Computed values

formula  symmetry  system  theory  remark  CBM effective mass [m_e]  lab value
TlY2CsTe4  P-6m2  (0001) in-plane biaxial strain of -1.2%  DFT (PBEsol)  -  0.48  -
YNbO4  P-4m2  -  MGGAC  doubtful  0.71  -
SnTl2SeTe  P21/m  -  BLYP  -  0.20  -
C2H4O2SSe  Pc  at 6 GPa  rev-vdW-DF2  -  0.81  -
TiAlAgSe4  I-4  -  r2SCAN meta-GGA  -  1.03  -
TaVO5  Pmc21  +4.5% biaxial strain in the (001) plane  LAK  -  1.61  -
ordered Mg0.4Hg0.4Zn0.2Te  I-4m2  (001) in-plane biaxial strain of -1%  vdW-DF-C09  -  0.07  -
BiCa5PO2  Cm  -  DFT-LDA  -  0.22  -
C10H8As3O6Ta  C2  -  r2SCAN+D3(BJ)  -  1.08  -
SO3  P-421c  -  N12  -  0.93  -
zircon-type VLuO4  -  (001) in-plane biaxial strain of -1.5%  r2SCAN meta-GGA  -  1.17  -
TlSbF8  Amm2  -  WC  doubtful: it relaxed to a cell whose proportions differ from the given one's by over 8%  0.38  -
C6H6N4O2  P-1  -  DFT-LDA  doubtful  2.98  -
Bi2S3  P21/m  with the lattice vectors of Bi2Se3  r2SCAN+D4  doubtful  0.25  Bi2S3 (Pnma): electron mass 0.76 m_e (polycrystal, 3.4e+19 carriers per cm³, 295 K)
Ca2AgBiSe4  P2/m  -  DFT (PBEsol)  doubtful  0.24  -
C8H9NOSe  P-1  at 1.5 GPa  HSE06+D3(BJ)  doubtful  3.76  -
C7H5Br2NO2  P-1  +3% uniaxial strain along [001]  r2SCAN+D3(BJ)  doubtful  6.40  -
LaLi2BiS4  P2/m  -  r2SCAN meta-GGA  doubtful  0.42  -
SrS3  P-421m  -  AM05  -  0.53  -
SrSiVSbO8  P3  -  mBEEF  -  0.89  -
ScInN2  P3m1  -  DFT (PBEsol)  -  0.19  -
Sr2CPNIBr  Pm  -  r2SCAN meta-GGA  -  1.42  -
Ta2BiInO8  I-4  with the lattice vectors of InBiV2O8  r2SCAN meta-GGA  -  0.89  -
HfS2  P-3m1  on the lattice of HfSe2  rev-vdW-DF2  -  0.72  -
Hg3STe2  P1  -  DFT (PBEsol)  -  0.52  -
MgSr2S3  P-3m1  -  DFT (PBEsol)  -  0.41  -
C4H5N2O3P  P21/c  -  r2SCAN meta-GGA  -  2.90  -
InPbCsBr5Cl  P1  -  DFT (PBEsol)  doubtful  0.97  -
MgGeS3  Pnma  -  DFT-LDA  -  0.44  -
SiO2  Cc  strained +3% in shear between [010] and [001]  HLE17  -  0.60  SiO2 (amorphous): electron mass 0.5 m_e (film, tunnelling effective mass, thermally grown thin oxide, Fowler-Nordheim tunnelling)
W3SnS7Te  P3m1  -  HSE06+D3(BJ)  -  0.36  -
ZnAg2SiSSe3  Cm  -  WC  -  0.10  -